compound, space group, case, functional, remark, result, observed
Ga3P2As, P3m1, "(11-20) surface, 5.8 Å film", DFT-PBEsol, -, E_vac − E_VBM 5.26 eV, -
orthorhombic Zr2TaNb5N5, "Pmm2, No. 25", -, r2SCAN+SOC, -, density of states within about 0.4 eV of the Fermi energy 0.548 states/eV per atom, -
rhombohedral GaS, "R-3m, No. 166", "free-standing 2D crystal, 3 layers", PBE0+D3(BJ)-ATM, -, computed band gap Eg 3.38 eV, "GaS (3-layer polytype, R-3m): band gap 2.55 eV (film, room-temperature photoluminescence)"
B3 MgO(110) surface, -, 11.4 Å film, DFT-PBE, -, electron affinity χ 2.68 eV, "MgO (rocksalt, Fm-3m): electron affinity 0.85 eV (300 K)"
Li2PtF6, P42/mnm, "(001) surface, 18.3 Å film", DFT-PBEsol, -, electron affinity χ 4.61 eV, -
trigonal Ge3C, "P3m1, No. 156", -, DFT-PBEsol, -, cell parameter a 3.603 Å; c 12.21 Å, -
monoclinic Ge2SSe, "P21/m, No. 11", "free-standing 2D crystal, 4 layers", optB86b-vdW, -, E_vac − E_VBM 4.95 eV, "Ge2SSe (alloy, Pnma): ionisation energy 5.6 eV (XPS)"
tetragonal Ba2HfZrO6, "P4/mmm, No. 123", "neutral Zr vacancy defect (VZr), 40-atom cell", DFT-PBEsol, doubtful, computed largest energy gap near the Fermi level 3.709 eV, -
WTe2, -, "sheet, under +2% of biaxial strain in its plane", DFT-PBE, -, E_vac − E_VBM 4.65 eV, -
orthorhombic BeBr2, "Ibam, No. 72", "B at the Be position (BBe), 10% B", PBE+D3(BJ), -, cell parameter a 5.516 Å; lattice parameter b 10.46 Å; c 5.532 Å; relative change in volume per atom 0.571 %, -
3C-SiC, F-43m, "(110) surface, 4.7 Å film, hydrogen-capped", PBE0@PBE, -, E_vac − E_VBM 6.23 eV, -
trigonal GaAl2P3(11-20) surface, "P3m1, No. 156", 9.7 Å film, revPBE, -, E_vac − E_VBM 5.44 eV, -
rutile TiO2(001) surface, -, 7.3 Å film, DFT-PBEsol, -, E_vac − E_VBM 5.65 eV, "ionisation energy 7.57 eV (single crystal, (001) face, UPS work function plus XPS valence-band edge)"
tetragonal IrCoNiAl3, "P4mm, No. 99", "neutral Ir-on-Co antisite defect (IrCo), 24-atom cell, from the pure elements", DFT-PBEsol, -, E_f -0.62 eV, -
zinc-blende HgSe, F-43m, -, PET-OMat-S+D3(BJ) (machine-learned potential), -, mean atomic volume 29.5 Å3/atom, volume 28.15 Å³/atom (diffraction)
trigonal Ga4Se3S, "P3m1, No. 156", "Br at the S position (BrS), 1 in 4", revPBE+D3(BJ), doubtful: it includes the strain energy of another functional's geometry, substitution energy E_sub 1.14 eV, -
Mo2Ga5, P4/mbm, "(100) surface, 4.6 Å film", DFT (LDA), -, electron work function 4.36 eV, -
orthorhombic TaTiO4(010) surface, "Cmmm, No. 65", 3.4 Å film, DFT (LDA), -, magnetic moment per atom 0.17 μB/atom, -
orthorhombic Ge2NBr, "Pmn21, No. 31", "free-standing 2D crystal, 2 layers", DFT (LDA), -, electron affinity χ 4.61 eV, -
zinc-blende GaP, -, "neutral P vacancy defect (VP), 32-atom cell", DFT (LDA), -, computed largest energy gap near the Fermi level 0.843 eV; computed HOMO-LUMO gap 0.000 eV, "undoped GaP (zinc blende, F-43m): band gap 2.34 eV (10 K)"
zinc-blende GaAs(110) surface, -, 4.1 Å film, DFT-PBE, -, electron affinity χ 3.73 eV, "electron affinity 4.05 eV (single crystal, (110) face, cleaved surface)"
NaMo3Se3, P63/m, "(0001) surface, 9.0 Å film", DFT-PBE, -, electron affinity χ 4.42 eV, -
rhombohedral NaBiSSe, "R3m, No. 160", -, DFT-PBEsol, -, mean atomic volume 24.9 Å3/atom, -
monoclinic Sc3In2N5, "C2/m, No. 12", "Zr at the In position (ZrIn), 1 in 6", WC, -, computed largest energy gap near the Fermi level 0.977 eV; computed HOMO-LUMO gap 0.000 eV, -